DFT results

cubic TlF in P213 by r2SCAN+rVV10 -> D_calc 9.10 g/cm3, formation energy ΔEcp relative to the most competing phases 30 meV per atom, cohesive energy (E_coh) 3.48 eV per atom; vs observed: TlF (Pbcm): density 8.36 g/cm³ (293 K), cohesive energy 582 kJ/mol (heats of formation)
orthorhombic Sr2HgF6 in Immm by HSE06 hybrid DFT -> computed band gap 5.04 eV
tetragonal ZrMn4Al8 in I4/mmm by r2SCAN meta-GGA -> maximum on-site magnetic moment 2.66 μB, saturation magnetic polarisation Js 0.58 T, modulus of the electron spin polarization P(EF) 42 %, E(lowest non-FM order) − E(FM) 10 meV per magnetic atom
rhombohedral UB2C in R-3m by r2SCAN meta-GGA -> mean atomic volume 11.3 Å³ per atom
tetragonal Ta4SiTe4 in P4/mcc by r2SCAN+rVV10 -> D_calc 7.87 g/cm3, formation energy ΔEcp relative to the most competing phases 19 meV per atom, cohesive energy (E_coh) 5.91 eV per atom, DOS at EF 0.12 per eV per atom
tetragonal MnF3 in I4/mcm by r2SCAN+U -> D_calc 3.33 g/cm3, formation energy ΔEcp relative to the most competing phases 22 meV per atom, DOS at EF 0.14 per eV per atom; vs observed: MnF3 (triclinic, distorted rhombohedral, P-1): density 3.66 g/cm³ (powder, X-ray diffraction)
tetragonal ThCr2Si2 in I4/mmm by DFT (PBE) -> mean atomic volume 17.4 Å³ per atom
tetragonal CuCl in I41/amd by r2SCAN meta-GGA -> formation energy from the elements -0.54 eV per atom; vs observed: CuCl (nantokite, F-43m): formation enthalpy -137.2 kJ/mol (298 K)
orthorhombic RaCdSiTe4 in I222 by HSE06+D3 -> computed lowest direct bandgap 1.45 eV, D_calc 5.96 g/cm3, formation energy ΔEcp relative to the most competing phases 3 meV per atom
Cs2NaGdCl6 in Fm-3m by r2SCAN+rVV10 (remark: the magnetic order is undecided) -> magnetic moment 0.70 μB per atom
Ac3Cu3Sb4 in I-43d by r2SCAN meta-GGA -> magnetic moment 0.00 μB per atom
cubic Mg4SiN4 in P-43m by r2SCAN meta-GGA -> magnetic moment 0.00 μB per atom
hexagonal GdPt2 in P63/mmc by r2SCAN meta-GGA -> formation energy from the elements -1.08 eV per atom; vs observed: GdPt2 (Fd-3m): formation enthalpy -299.9 kJ/mol (powder, direct synthesis calorimetry)
tetragonal BaLa2FeO5 in I4/mcm by DFT (PBE) -> D_calc 6.51 g/cm3, cohesive energy (E_coh) 6.10 eV per atom, DOS at EF 0.28 per eV per atom
NaEuGaF6 in P3 by r2SCAN+rVV10 -> D_calc 5.48 g/cm3, cohesive energy (E_coh) 4.70 eV per atom
tetragonal Mn3Ni2Al in P4/mmm, double counting: fixed, kelvin: 600 by PBEsol+DMFT at 600 K with a fixed double counting -> percentage of magnetic-ion-derived states at the poorer edge of the DMFT gap Eg, reported as 0 if Eg is zero or set by a wide band 0.0 %
tetragonal Rb3NaAu4 in I-4m2 by HSE06 hybrid DFT -> computed lowest direct bandgap 1.93 eV
U2Si in P-3m1 by r2SCAN meta-GGA (remark: the magnetic order is undecided) -> magnetic moment 0.00 μB per atom
monoclinic Ca3Ta2Mo2O12 in Pm by r2SCAN+U -> maximum on-site magnetic moment 1.05 μB, saturation magnetic polarisation Js 0.00 T, E(lowest non-FM order) − E(FM) -14 meV per magnetic atom
cubic K2NaSb in F-43m by HSE06 hybrid DFT -> computed band gap 1.44 eV
MgAl2Se4 in Fd-3m by r2SCAN+rVV10 -> computed lowest direct bandgap 2.23 eV
Y2BeSi3 in P6/mmm by r2SCAN meta-GGA -> shear modulus of elasticity 78.2 GPa, modulus of elasticity in tension 186 GPa
monoclinic LiBe2(BO3)Cl2 in C2 by r2SCAN+rVV10 -> D_calc 2.01 g/cm3, cohesive energy (E_coh) 5.49 eV per atom
orthorhombic Mo2BP in Amm2 by r2SCAN meta-GGA -> B0 264 GPa